First-principles data

We ran rVV10 on C6H12N2S4 in #2 (at 2 GPa) and found that its lowest zone-center optical phonon frequency (negative if imaginary) is 81.03 cm⁻¹.
We ran r2SCAN-L on Ir6AgRh in #123 and found that its N(E) within ~0.2 eV of E_F is 1.343 states/eV per atom.
When Zn2SbNi3O8 in R-3m is calculated with optPBE-vdW (remark: not the ground state), the cell volume per atom is 11.1 Å³ per atom.
We ran B1WC on ThTeF2 in #59 and found that its strong-absorption onset (α = 10 μm⁻¹) is 2.500 eV, its R(589 nm) is 24.01 %, its index of refraction n for 589 nm light is 2.921, its k at 589 nm is 0.001, its index of refraction n for 193 nm light is 2.343 and its k at 193 nm is 1.741.
When PtSnSr2O6 in #225 is calculated with PET-OMAD-S (machine-learned potential) (remark: without LO-TO splitting), the highest-frequency Γ mode without LO–TO splitting is 830 cm⁻¹.
We ran DFT-r2SCAN on Fe6CoCr in #139 (remark: doubtful; without LO-TO splitting) and found that its highest-frequency Γ mode without LO–TO splitting is 293 cm⁻¹.
When YOI in R-3m (-2.4% biaxial strain in the (0001) plane) is calculated with SevenNet-l3i5+D3(BJ) (machine-learned potential), the strain energy per atom is 11.26 meV per atom and the average in-plane normal stress (+ tensile, − compressive) is -3.416 GPa.
We ran MACE-MPA-0 (machine-learned potential) on Ti5B6 in Cmmm and found that its bulk modulus B_0 is 226 GPa.
When ordered GaTe0.5Se0.5 in #187 (P-6m2 order with 0% unlike pairs) is calculated with HSE06+D3, the theoretical VBM–CBM gap is 1.22 eV. In the lab, GaTe0.5Se0.5 (alloy, monoclinic, C2/m) shows a band gap of 1.8 eV (nanostructure, photoluminescence).
When Rb3NiH6 in Fm-3m is calculated with PET-OMat-S (machine-learned potential) (remark: without LO-TO splitting), the highest-frequency Γ mode without LO–TO splitting is 1488 cm⁻¹.
When Hg4S2SeTe in P3m1 is calculated with PET-MAD-S 1.6 (machine-learned potential), the lowest zone-center optical phonon frequency (negative if imaginary) is 12.75 cm⁻¹.
When Si5Se5S in #8 is calculated with PET-OMAD-S (machine-learned potential) (remark: without LO-TO splitting), the highest-frequency Γ mode without LO–TO splitting is 348 cm⁻¹.
When HfZr2Ni4Ge2Si2 in Immm is calculated with DFT-HSE06, the theoretical VBM–CBM gap is 0.00 eV.
We ran CHGNet 0.3.0 (machine-learned potential) on SrZnF4 in I41/a (+1.5% biaxial strain in the (100) plane, other dimensions held) and found that its strain energy per atom is 2.217 meV per atom and its average in-plane normal stress (+ tensile, − compressive) is 1.550 GPa.
We ran rMS-RPBEl on Ru4Nb4CN3 in #107 and found that its theoretical VBM–CBM gap is 0.00 eV.
When SnAlLiSc in #47 (on the lattice of ScAgAlSn) is calculated with SevenNet-l3i5 (machine-learned potential), the bulk modulus B_0 is 54 GPa.
When C18H14O2S2 in #2 (at 4 GPa) is calculated with r2SCAN+D3(BJ) (remark: doubtful), the effective mass of electrons is 0.89 m0.
When MnGeS4 in C2/m is calculated with DFT-r2SCAN, the magnetic moment per atom is 0.49 μ_B/atom.
We ran DFT-PBEsol on Pd3Pt2Fe3 in #115 (+4.5% biaxial strain in the (001) plane) and found that its lattice strain perpendicular to the (001) planes is -5.987 %.
When Ru8Co in #139 is calculated with MACE-MPA-0 (machine-learned potential), the elastic tensor component C44 is 246.7 GPa, the Voigt-Reuss-Hill Poisson ratio ν_VRH is 0.234, the speed of sound (longitudinal, polycrystalline) is 6.924 km/s, the S-wave velocity of the polycrystalline material is 4.079 km/s and the θ_D from elastic constants is 562.4 K.
We ran PET-OMAD-S (machine-learned potential) on SnInCu6 in #187 and found that its heat of formation is -0.02 eV atom⁻¹.
When C3H3BrN2O3 in #11 (+1% biaxial strain in the (100) plane) is calculated with HSE06+D3, the lattice parameter a is 6.778 Å, the b is 6.452 Å, the lattice constant c is 7.105 Å, the D_calc is 2.178 g/cc, the average nearest-neighbor distance is 1.270 Å and the d_min(O–first shell) is 1.221 Å.
We ran MACE-MPA-0 (machine-learned potential) on Sc2SbTe in #166 (remark: without LO-TO splitting) and found that its highest-frequency Γ mode without LO–TO splitting is 184 cm⁻¹.
We ran WC on Co6MnV in #187 and found that its N(E) within ~0.2 eV of E_F is 1.248 states/eV per atom.